Simulation summary

rhombohedral LuNaS2 (#166), +3% biaxial strain in the (0001) plane
functional: hybrid DFT (HSE06)
theoretical minimum direct energy gap: 4.315 eV

Ag2ZnGeS4 (I-42m)
functional: HSE12s
theoretical minimum direct energy gap: 1.905 eV
directionally averaged hole effective mass (harmonic mean): 0.474 m_e
measured: band gap 2.5 eV (tetragonal)

cubic Ag3NbS4 (#215)
functional: hybrid DFT (HSE06)
theoretical minimum direct energy gap: 2.941 eV

trigonal As2Ge2Te5 (#164)
functional: HISS
theoretical minimum direct energy gap: 0.690 eV

rhombohedral BrNTi (#166)
functional: rVV10
theoretical minimum direct energy gap: 1.134 eV

cubic K2O6OsSr (#225)
functional: hybrid DFT (HSE06)
theoretical minimum direct energy gap: 2.091 eV

rhombohedral CsLuO2 (#166), on the lattice of CsLaO2
functional: hybrid DFT (HSE06)
theoretical minimum direct energy gap: 3.846 eV

rhombohedral Cl6Li2RbY (#148), at 6 GPa
functional: SG4
theoretical minimum direct energy gap: 5.363 eV

anatase O2Ti (#141), +0.75% uniaxial strain along [100]
functional: hybrid DFT (HSE06)
theoretical minimum direct energy gap: 3.961 eV
measured: unstrained O2Ti (anatase, I41/amd): smallest direct gap 3.5 eV

chalcopyrite AgGaS2 (I-42d), +0.75% uniaxial strain along [001]
functional: hybrid DFT (HSE06)
theoretical minimum direct energy gap: 2.221 eV
energy difference ΔE with respect to the unstrained lattice: 0.140 meV/atom
σ_uniaxial (tensile > 0): 0.273 GPa
measured: unstrained AgGaS2 (I-42d): band gap 2.65 eV

2H-YCuO2 (P63/mmc)
functional: hybrid DFT (HSE06)
theoretical minimum direct energy gap: 4.085 eV

rhombohedral AlCdSbSe (#160)
functional: hybrid DFT (HSE06)
theoretical minimum direct energy gap: 1.230 eV